First-principles data

We ran AM05 on CuPt-type AgPt and found that its density of states within about 0.2 eV of the Fermi level is 0.407 states/eV per atom and its mean Fermi velocity is 8.360 10⁵ m/s. When BeRb$_2$Cs$_2$AsP (R3m) is calculated with r²SCAN, the lowest optical phonon at the zone centre (negative if imaginary) is 32.89 cm⁻¹, the mean electronic relative permittivity is 4.354 and the long-wavelength refractive index (mean over directions) is 2.087. We ran PBEsol on InAcLi$_2$Se$_3$S (Cm) and found that its electron effective mass is 0.49 m_e. We ran r2SCAN+SOC on Nb$_6$C$_3$N$_2$ (C2/m) and found that its volume is 12.0 Å³/atom. When Sn$_5$GeSi$_3$C (Cm) is calculated with HISS, the energy of mixing from Sn5GeSi4 and Sn5GeC4 in the Imm2 structure is 62.97 meV/atom. We ran PBEsol on Zn$_2$RhGd$_3$ (P4/mmm) and found that its bulk modulus is 75 GPa. When Ga$_2$MgGeN$_4$ (I-42m) is calculated with PET-OMAD-S (machine-learned potential), the elastic constant C44 is 130.7 GPa, the Poisson's ratio (Hill average) is 0.278, the longitudinal speed of sound in a polycrystal is 7.326 km/s, the transverse speed of sound in a polycrystal is 4.061 km/s and the elastic Debye temperature is 595.5 K. We ran PBEsol on thortveitite-type yttrium disilicate and found that its volume is 13.0 Å³/atom. When Y2Si2O7 (C2/m) is measured, the volume is 12.91 Å³/atom (100 K, diffraction). We ran PBEsol on Ba3Mg3AsP2H3 (R3) and found that its calculated smallest direct gap is 1.917 eV. We ran PBEsol on ZnBe$_2$MgSe$_3$S (Cm) and found that its longitudinal speed of sound in a polycrystal is 5.290 km/s, its transverse speed of sound in a polycrystal is 2.841 km/s and its elastic Debye temperature is 350.7 K. We ran HSE06 on Mg2VAs3 (Cmc21) and found that its hole mass (harmonic mean over directions) is 0.500 m_e. We ran HSE06 on CaTiTeO6 (P312) and found that its calculated band gap is 4.27 eV. When TaOI$_2$ (C2/m) is calculated with LDA (remark: doubtful: it includes the strain energy of another functional's geometry), the formation energy is -1.70 eV/atom. When Ru$_2$WTa$_2$ (I4mm) is calculated with PBEsol, the density of states within about 0.2 eV of the Fermi level is 1.365 states/eV per atom, the Drude plasma energy (mean over directions) is 4.568 eV, the Drude plasma energy (in the basal plane) is 4.698 eV, the Drude plasma energy (along c) is 4.295 eV, the resistivity times mean free path, ρλ (mean over directions) is 7.588 10⁻¹⁶ Ω m² and the resistivity times mean free path, ρλ (in the basal plane) is 7.096 10⁻¹⁶ Ω m². When PtPd$_3$Mg$_4$Ca$_2$ (Amm2) is calculated with r²SCAN, the density is 5.544 g/cm³, the mean distance to the nearest neighbour is 2.754 Å, the lattice constant a is 5.911 Å, the lattice constant b is 5.910 Å, the lattice constant c is 11.86 Å and the mean distance from Pt to its 5 nearest neighbours is 2.650 Å. We ran HSE06 on Mg3Zn2Se5 (I-4m2) and found that its density is 3.968 g/cm³, its mean distance to the nearest neighbour is 2.526 Å, its lattice constant a is 4.128 Å, its lattice constant c is 29.40 Å and its mean distance from the Zn site to its 4 nearest neighbours is 2.487 Å.